Computed values

Task: estimate the DFT-PBEsol result for η-AuSn4 (Ccce, No. 68) (+1.2% uniaxial deformation along [100]).
Answer: volume per atom 25 Å³ per atom
In experiments on unstrained AuSn4 (Aea2), the volume is 24.84 Å³/atom (diffraction).

Q: What does r²SCAN-L give for Nb4N3 (Cmmm)?
A: The volume per atom is 12 Å³ per atom.

Q: What does DFT-PBEsol give for ZnMoN2 (P3m1)?
A: The volume per atom is 10 Å³ per atom.

Task: estimate the MACE-MPA-0 (machine-learned potential) result for In3P2Sb (I4/mmm, No. 139) (pressure: 1 GPa).
Answer: volume per atom 23 Å³ per atom

Task: estimate the MACE-MPA-0+D3(BJ) (machine-learned potential) result for C6H16Cu2N2O12 (P-1, No. 2) (pressure: 0.5 GPa).
Answer: volume per atom 9 Å³ per atom
In experiments on C6H16Cu2N2O12 (P-1) at ambient pressure, the volume is 9.22 Å³/atom (293 K, diffraction).

Q: What does DFT (r2SCAN) give for AgSn2Sb (silver tin antimonide) (R-3m, No. 166) (biaxial ε_∥ = -0.5%, (0001) plane)?
A: The volume per atom is 26 Å³ per atom.

Q: What does DFT (r2SCAN) give for NaAgCdSeS (P3m1) (-1.5% uniaxial strain along [1-100])?
A: The volume per atom is 23 Å³ per atom.

Q: What does PET-OMat-S (machine-learned potential) give for Sn2Hg3Se2Te3 (C2/m, No. 12)?
A: The volume per atom is 29 Å³ per atom.

Task: estimate the DFT-PBEsol result for the Cr-Cu compound CrCu3 (I4/mmm, No. 139).
Answer: volume per atom 12 Å³ per atom

Task: estimate the DFT-PBEsol result for the Ca-Rh-Cu compound Ca3RhCu (P2_1/m, No. 11) (biaxial ε_∥ = -1.6%, (100) plane).
Answer: volume per atom 23 Å³ per atom

Q: What does hybrid DFT (HSE06) give for AlSiO3 (P-31m) (-2% uniaxial strain along [1-100])?
A: The volume per atom is 11 Å³ per atom.

Q: What does DFT-PBEsol give for Hf5ZrN2 (C2)?
A: The volume per atom is 17 Å³ per atom.

Q: What does DFT-PBEsol give for Ta4Ir5P5 (tantalum iridium phosphide) (I-4, No. 82) (pressure: 2 GPa)?
A: The volume per atom is 17 Å³ per atom.

Q: What does hybrid DFT (HSE06) give for BaCaMg4P4 (barium calcium magnesium phosphide) (Cmmm, No. 65)?
A: The volume per atom is 23 Å³ per atom.

Task: estimate the DFT (r2SCAN) result for Au4Sn3Sb (gold tin antimonide) (I4/mmm, No. 139).
Answer: volume per atom 23 Å³ per atom

Task: estimate the rev-vdW-DF2 result for CuS2C2O6F6 (P-1, No. 2).
Answer: volume per atom 13 Å³ per atom
Experiment gives it a volume of 13.02 Å³/atom (diffraction).

Q: What does rev-vdW-DF2 give for Nb2GeSe2 (R-3m, No. 166) (-1.2% uniaxial deformation along [1-100])?
A: The volume per atom is 21 Å³ per atom.

Q: What does DFT-PBEsol give for Cu2Ge (copper germanide) (P-62m, No. 189)?
A: The volume per atom is 14 Å³ per atom.

Q: What does PET-MAD-S 1.6+D3(BJ) (machine-learned potential) give for Si2SSe3 (C2/m, No. 12) (ordered, space group C2/m, 0% unlike pairs)?
A: The volume per atom is 27 Å³ per atom.

Task: estimate the r²SCAN+rVV10 result for HfSn2PtS8 (hafnium tin platinum sulfide) (P3m1, No. 156) (biaxial ε_∥ = +2.4%, (0001) plane).
Answer: volume per atom 23 Å³ per atom

Q: What does optB88-vdW give for La2Mo2C3 (lanthanum molybdenum carbide) (C2/m, No. 12) (biaxial ε_∥ = -1.5%, (100) plane)?
A: The volume per atom is 16 Å³ per atom.

Task: estimate the DFT (LDA) result for BaNiF6 (R-3m) (+3% biaxial strain in the (0001) plane).
Answer: volume per atom 13 Å³ per atom

Q: What does PET-MAD-S 1.6 (machine-learned potential) give for Ga4AlP2As3 (Imm2) (-1.2% biaxial strain in the (010) plane)?
A: The volume per atom is 21 Å³ per atom.

Task: estimate the DFT-PBEsol result for GaBiSe2 (C2/c).
Answer: volume per atom 25 Å³ per atom

Q: What does DFT-PBEsol give for CrV2MoO6 (chromium vanadium molybdenum oxide) (R3, No. 146) (biaxial ε_∥ = -0.8%, (0001) plane)?
A: The volume per atom is 10 Å³ per atom.

Q: What does MACE-MPA-0 (machine-learned potential) give for Sn8Si7C (R3m, No. 160) (pressure: 4 GPa)?
A: The volume per atom is 25 Å³ per atom.

Q: What does PET-OMAD-S (machine-learned potential) give for CsRbBrI (P4/mmm, No. 123) (-1% uniaxial deformation along [100])?
A: The volume per atom is 48 Å³ per atom.

Task: estimate the PET-OMat-S (machine-learned potential) result for Cd2SeTe (R3m, No. 160).
Answer: volume per atom 33 Å³ per atom

Q: What does hybrid DFT (HSE06) give for InGaAl5P7 (indium gallium aluminum phosphide) (R3m, No. 160)?
A: The volume per atom is 21 Å³ per atom.

Task: estimate the SevenNet-l3i5 (machine-learned potential) result for CuSnSb (copper tin antimonide) (P3m1, No. 156) (remark: doubtful: it relaxed to a cell whose proportions differ from the given one's by over 8%).
Answer: volume per atom 25 Å³ per atom

Task: estimate the vdW-DF3-opt1 result for C5Cl2BrI2N (P2_1/c, No. 14).
Answer: volume per atom 21 Å³ per atom

Task: estimate the MACE-MPA-0 (machine-learned potential) result for the Co-Pt-Cu compound Co3PtCu4 (P2/m, No. 10).
Answer: volume per atom 12 Å³ per atom